ordered Ba0.5Ca0.5HfO3 (space group #25); MACE-MPA-0 (machine-learned potential); softest optical mode frequency at q = 0 (negative if unstable): 71.62 cm⁻¹
NiO (space group #166), +3% equibiaxial strain in (11-20), other strain components zero; rigid-ion Morse (force field); elastic strain energy: 21.78 meV per atom; average in-plane stress (σxx + σyy)/2 (tensile > 0): 11.72 GPa
AlCr2As (space group #4), ε_biax = -3% in the (100) plane; rSCAN; calculated VBM–CBM gap: 0.0 eV
Mn2Nb2TaSc (space group #44), ε_biax = -2% in the (001) plane; DFT (PBEsol); electronic DOS in a window of about ±0.2 eV centered on the Fermi energy: 0.695 states/eV per atom; elastic strain energy: 8.300 meV per atom; average in-plane stress (σxx + σyy)/2 (tensile > 0): -4.130 GPa
Pt2AgTi (space group #123); PET-OMat-S (machine-learned potential); second-order elastic constant C44: 55.67 GPa; Poisson's ratio (Voigt–Reuss–Hill average): 0.371; polycrystalline longitudinal elastic wave velocity vl: 4.103 km s⁻¹; transverse wave speed cT in a polycrystalline solid: 1.856 km s⁻¹; Debye temperature from elastic constants: 247.6 K
SnSb2Se2Te2, sheet, +1.6% uniaxial strain along a shortest lattice vector; DFT-LDA (remark: doubtful); EA: 4.8 eV
HgCl2 (space group #122); DFT (PBEsol); calculated smallest direct gap: 2.071 eV [experimental value: HgCl2 (Pnma): band gap 4.4 eV]
Sc2InYO6 (space group #155), at 8 GPa; DFT (PBEsol); unit-cell parameter a: 5.500 Å; lattice constant c: 13.35 Å; D_calc: 5.550 g cm⁻³; avg. NN distance rNN: 2.044 Å; shortest center-to-vertex distance in the Y coordination polyhedron: 2.124 Å; longest Y–neighbour distance in the first coordination sphere: 2.124 Å
ScCu3Se3 (space group R-3); PBE0; calculated smallest direct gap: 2.508 eV
monoclinic ZrO2 (space group P21/c); DFT (PBEsol) (remark: doubtful; without LO-TO splitting); top zone-centre optical mode: 736 cm⁻¹ [experimental value: highest zone-centre phonon 757 cm⁻¹ (monoclinic, highest Raman-active mode, Raman spectroscopy)]
Sn2Si3CGe4 (space group Imm2), -1% biaxial strain in the (001) plane; GFN1-xTB (tight binding); elastic strain energy: 1.508 meV per atom; average in-plane stress (σxx + σyy)/2 (tensile > 0): -1.063 GPa
Al2YIn3N6 (space group #8); PET-OMAD-S (machine-learned potential); volume per atom: 14 Å³/atom
Hg2SrAs2 (space group #139); DFT (PBEsol); electronic DOS in a window of about ±0.2 eV centered on the Fermi energy: 0.396 states/eV per atom
zinc-blende Sn0.5Ge0.5; GFN1-xTB (tight binding); VRH shear modulus G: 22.67 GPa; isotropic Young's modulus in the Voigt–Reuss–Hill (VRH) scheme: 60.92 GPa; second-order elastic constant C11: 86.30 GPa; second-order elastic constant C12: 54.35 GPa; second-order elastic constant C44: 28.66 GPa
hexagonal WO3 (space group P6/mmm); revPBE; calculated VBM–CBM gap: 0.6 eV [experimental value: WO3 (hexagonal, P6/mmm): band gap 2.74 eV (nanostructure, UV-vis diffuse reflectance)]
TiNbSr2O6 (space group #123), +1% equibiaxial strain in (001), other strain components zero; PET-OMat-S (machine-learned potential); elastic strain energy: 3.116 meV per atom; average in-plane stress (σxx + σyy)/2 (tensile > 0): 3.743 GPa